TaNbO₅ in P2₁/m, under 8 GPa pressure by GLLB-SC → theoretical minimum vertical band gap 4.923 eV
open-framework elemental silicon (Si24) by LDA → theoretical minimum vertical band gap 0.495 eV; vs experiment: smallest direct gap = 1.51 eV (single crystal, optical absorption)
TaVO5 in I4mm by LDA (remark: doubtful: the gap is so narrow that the bands may be crossed or inverted) → theoretical minimum vertical band gap 0.079 eV
ordered ZrSe₁.₅S₀.₅, nanosheet by HSE06 → theoretical minimum vertical band gap 1.254 eV
Cd₂Zn₂S₃Se in R3m, +3% strain along the [0001] axis, no transverse cell relaxation by r2SCAN+D3(BJ) → theoretical minimum vertical band gap 0.799 eV
CdZn3Te4 in P3m1 by PBEsol → theoretical minimum vertical band gap 0.887 eV
Pb₄Sn₃Te₇ in C2/m, +1% [100] uniaxial strain by HSE06@PBE → theoretical minimum vertical band gap 0.653 eV
CsCl-type RbBr in Pm-3m by HSE06 → theoretical minimum vertical band gap 5.246 eV; vs experiment: RbBr (Fm-3m): band gap = 7.2 eV